Task: estimate the PET-OMat-S (machine-learned potential) result for L12 Pt3Ga (+1.5% axial strain in the [111] direction).
Answer: volume 15.4 Å³ per atom
Measurements on unstrained Pt3Ga (P4/mbm) find a volume of 14.76 Å³/atom (diffraction).